Simulation summary

With DFT (r2SCAN), we obtain for the (010) Sc2InN3 surface (Immm) (4.6 Å thick) an ionization potential of 4.2 eV.
Calculations on a 2D form of Al2TeSe with DFT (LDA) (remark: doubtful) yield an ionization potential of 5.6 eV.
With rev-vdW-DF2, we obtain for a 2D form of molybdomenite (lead(II) selenite) (1L) an ionization potential of 6.2 eV.
With DFT (LDA), we obtain for a 2D form of Sb2SeTe2 (Pm) (1L) (remark: doubtful) an ionization potential of 5.4 eV.
With HSE06@PBE, we obtain for the (11-20) wurtzite aluminum monophosphide surface (11.6 Å thick) an ionization potential of 6.2 eV.
Calculations on the (010) Ga2AlAs3 surface (Imm2) (6.0 Å thick) with DFT (r2SCAN) yield an ionization potential of 5.5 eV.
With DFT (r2SCAN), we obtain for the (100) hafnium(IV) silicate surface (Pmn2_1) (8.9 Å thick) an ionization potential of 6.0 eV.
With DFT (PBE), we obtain for the (010) monoclinic dicopper tin trisulfide surface (11.4 Å thick) an ionization potential of 4.9 eV. In experiments on Cu2SnS3 (Cc), the ionisation energy is 5.18 eV (powder, photoemission yield spectroscopy).